compound; space group; theory; mean atomic volume [A^3/atom]; measured
COZr2; C2/c, monoclinic; r2SCAN; 12.6; -
NaSn4Te5; Immm, orthorhombic; r2SCAN+rVV10; 31.0; -
orthorhombic InO3Y; -; r2SCAN; 12.9; InO3Y (P63cm): volume 13.86 Å³/atom (diffraction)
Sc2Ge2O7; Fd-3m; r2SCAN+rVV10; 10.0; -
AsAuSe; Pca21, orthorhombic; r2SCAN+D4; 23.6; -
Cu2SSe2Sn; Cmc21, orthorhombic; r2SCAN; 22.2; -
Al2F9In; P-3c1, trigonal; r2SCAN; 11.8; -
MgTa2O6; Pnma; HSEsol; 11.2; MgTa2O6 (P42/mnm): volume 11.38 Å³/atom (diffraction)